{"formula": "tetragonal V6PtPd", "sg": "P4/mmm, No. 123", "case": "+0.5% biaxial strain parallel to (001)", "xc": "MACE-MPA-0 (machine-learned potential)", "volume [Å³/atom]": 13.8}
{"formula": "ReNiPt4Ga2", "sg": "R-3m", "xc": "DFT (PBEsol)", "DOS near EF (about ±0.2 eV) [states/eV per atom]": 0.928, "spin polarization near EF [%]": 1.98}
{"formula": "monoclinic Al4PAs2Sb", "sg": "Pm, No. 6", "xc": "hybrid DFT (HSE06)", "calculated VBM–CBM gap [eV]": 1.41}
{"formula": "hexagonal HfC", "sg": "P6_3/mmc, No. 194", "xc": "DFT (PBE)", "bulk elastic modulus [GPa]": 189, "measured": "HfC (Fm-3m): bulk modulus 242 GPa (room-temperature experiment of Brown et al. 1966)"}
{"formula": "monoclinic SeS", "sg": "P2, No. 3", "case": "at 3 GPa", "xc": "r2SCAN+rVV10", "calculated smallest direct gap [eV]": 0.749}
{"formula": "rhombohedral Sc4InN5", "sg": "R-3m, No. 166", "case": "-1.6% biaxial strain parallel to (0001)", "xc": "BLYP", "strain energy per atom [meV/atom]": 8.755, "half-trace of the in-plane stress tensor (compression negative) [GPa]": -7.316}
{"formula": "cubic In3GaSb4", "sg": "P-43m, No. 215", "xc": "DFT (PBE)", "heat of formation [eV atom⁻¹]": -0.12}
{"formula": "InSb-I", "case": "+3% biaxial strain parallel to (001)", "xc": "DFT (r2SCAN)", "mass per unit volume [g cm⁻³]": 5.426, "mean NN distance [Å]": 2.867, "shortest Sb–X distance (X in the first shell) [Å]": 2.867, "maximum first-shell bond length around antimony [Å]": 2.867, "strain perpendicular to the (001) plane [%]": -3.239, "measured": "unstrained InSb (cubic, F-43m): density 5.775 g/cm³ (300 K)"}
{"formula": "alpha-NiS", "xc": "DFT (r2SCAN)", "mass per unit volume [g cm⁻³]": 5.729, "mean NN distance [Å]": 2.363, "a [Å]": 3.413, "unit-cell parameter c [Å]": 5.216, "⟨d⟩ from the S site to its 6 NNs [Å]": 2.363, "measured": "density 5.5 g/cm³ (NiAs type), a = 3.439, c = 5.348 Å (β, NiAs type, powder, quenched from 485 °C, Guinier X-ray diffraction)"}
{"formula": "rhombohedral CoAl", "sg": "R-3m, No. 166", "xc": "DFT (PBE)", "DOS near EF (about ±0.2 eV) [states/eV per atom]": 0.870, "mean carrier speed at the Fermi energy [10⁵ m/s]": 3.527, "spin polarization near EF [%]": -30.42, "maximum atom-resolved spin moment [Bohr magnetons]": 0.688}
{"formula": "WS2", "case": "2D sheet", "xc": "DFT (PBEsol)", "electron affinity [eV]": 3.80}
{"formula": "cubic ZrO2", "case": "at 6 GPa", "xc": "GW (G0W0 from PBE)", "calculated VBM–CBM gap [eV]": 4.80, "measured": "ZrO2 (cubic fluorite, Fm-3m) at ambient pressure: band gap 5.8 eV (indirect)"}
{"formula": "CoHf2", "sg": "Fm-3m", "xc": "DFT (PBEsol)", "mass per unit volume [g cm⁻³]": 12.11, "mean NN distance [Å]": 2.645, "a [Å]": 6.109, "⟨d⟩ from the Hf site to its 4 NNs [Å]": 2.645}
{"formula": "orthorhombic HfZrSi2O8", "sg": "C222, No. 21", "xc": "DFT (PBE)", "mass per unit volume [g cm⁻³]": 5.416, "mean NN distance [Å]": 1.844, "a [Å]": 5.304, "cell length b [Å]": 9.893, "unit-cell parameter c [Å]": 5.304, "⟨d⟩ from the Si site to its 6 NNs [Å]": 1.850}
{"formula": "tetragonal GeSiC2", "sg": "P-4m2, No. 115", "case": "-2.25% biaxial strain parallel to (001)", "xc": "SevenNet-0+D3(BJ) (machine-learned potential)", "strain energy per atom [meV/atom]": 10.45, "half-trace of the in-plane stress tensor (compression negative) [GPa]": -6.876}
{"formula": "CsCl-type RhAl", "xc": "DFT (PBEsol)", "DOS near EF (about ±0.2 eV) [states/eV per atom]": 0.266, "mean carrier speed at the Fermi energy [10⁵ m/s]": 5.735}
{"formula": "monoclinic BaSrTi2O6", "sg": "Pm, No. 6", "xc": "rVV10", "remark": "doubtful", "hole effective mass (harmonic mean over directions) [m₀]": 1.164}
{"formula": "antifluorite Mg2Sn", "sg": "Fm-3m, No. 225", "case": "at 8 GPa", "xc": "r2SCAN0", "calculated smallest direct gap [eV]": 3.660, "measured": "Mg2Sn (Fm-3m) at ambient pressure: smallest direct gap 1.2 eV"}
{"formula": "hexagonal CaI2", "sg": "P6_3mc, No. 186", "case": "fixed CdI2 cell", "xc": "PBE+D3(BJ)", "mean NN distance [Å]": 3.063, "⟨d⟩ from the Ca site to its 6 NNs [Å]": 3.063}
{"formula": "Pb3Ag3AsP2", "sg": "P-6", "xc": "DFT (PBEsol)", "mass per unit volume [g cm⁻³]": 9.392, "mean NN distance [Å]": 2.761, "a [Å]": 7.042, "unit-cell parameter c [Å]": 4.455, "⟨d⟩ from the Pb site to its 15 NNs [Å]": 3.336}
{"formula": "TaTe4", "sg": "P4/mcc", "xc": "DFT (PBEsol)", "bulk elastic modulus [GPa]": 40}
{"formula": "Ta2NbN3", "sg": "P-6", "xc": "DFT (PBEsol)", "a [Å]": 5.184, "unit-cell parameter c [Å]": 2.895, "mass per unit volume [g cm⁻³]": 12.24, "mean NN distance [Å]": 2.073}
{"formula": "trigonal MgCdTe2", "sg": "P3m1, No. 156", "xc": "DFT (PBE)", "remark": "without LO-TO splitting", "highest Γ-point phonon frequency [cm⁻¹]": 236}
{"formula": "tetragonal AgBiSe2", "sg": "P4/mmm, No. 123", "xc": "revPBE+D3(BJ)", "remark": "doubtful", "mean carrier speed at the Fermi energy [10⁵ m/s]": 3.888}